How well do first-principles methods describe Pb2P2S6 (P21/c)?

Band gap. Calculations give 2.57 eV with r²SCAN, 2.49 eV with r2SCAN+rVV10, 2.04 eV with DFT-LDA, 2.95 eV with mBJ, 2.10 eV with GGA-PBEsol, 3.10 eV with r2SCANh, 2.25 eV with GGA-PBE, 2.94 eV with HSE and 2.66 eV with HSE06 with spin-orbit coupling. In the lab it is 2.6 eV, 2.46 eV (monoclinic) and 2.57 eV.

Density. Calculations give 4.78 g/cm³ with r2SCAN+rVV10, 4.65 g/cm³ with r²SCAN, 4.52 g/cm³ with GGA-PBE and 4.883 g/cm³ with GGA-PBEsol. Measurements give 4.78 g/cm³ (monoclinic) and 4.8 g/cm³ (monoclinic, single crystal, X-ray).